Within DFT-r2SCAN, AgCTi3 (Pm-3m) is found to have an atomic volume of 14.7 Å³/atom.
Within DFT-r2SCAN, SrBePF (P4/nmm) is found to have an atomic volume of 16.3 Å³/atom.
Within DFT-r2SCAN, La3Ni4Sn2 (C2/m) is found to have an atomic volume of 21.5 Å³/atom.
Sr21Co14O43 (P-1) was studied in r²SCAN+U, where its atomic volume equals 13.5 Å³/atom.
AgHSe (Ama2) was studied in DFT-r2SCAN, where its atomic volume equals 20.1 Å³/atom.
Within DFT-r2SCAN, Rh5Sb5Ta4 (I-4) is found to have an atomic volume of 20.6 Å³/atom.
BiCrO6Ti (P4_2nm) was studied in r²SCAN+U, where its atomic volume equals 11.3 Å³/atom.
Within r²SCAN+rVV10, CoI12Tb7 (R-3) is found to have an atomic volume of 36.4 Å³/atom.
Within DFT-r2SCAN, Cr4Mo (I4/m) is found to have an atomic volume of 13.5 Å³/atom.
Experimentally, C3H5NO2SZn (P212121) has a volume of 9.63 Å³/atom (150 K, diffraction). Within r²SCAN+rVV10, C3H5NO2SZn (P2_12_12_1) is found to have an atomic volume of 9.3 Å³/atom.
Within r²SCAN+rVV10, Ce2PbRb3S6 (C2/m) is found to have an atomic volume of 29.1 Å³/atom.
Ag2Ba5In (I4/mcm) was studied in DFT-r2SCAN, where its atomic volume equals 42.1 Å³/atom.
Within DFT-r2SCAN, Al7Zn (Fm-3m) is found to have an atomic volume of 15.8 Å³/atom.
Within r²SCAN+rVV10, C14H38N8NiO12 (P-1) is found to have an atomic volume of 8.0 Å³/atom.
Within r²SCAN+rVV10, Nb2NiTe6 (C2/m) is found to have an atomic volume of 26.9 Å³/atom.
Ca2O6ScV (P2_1/c) was studied in DFT-r2SCAN, where its atomic volume equals 11.4 Å³/atom.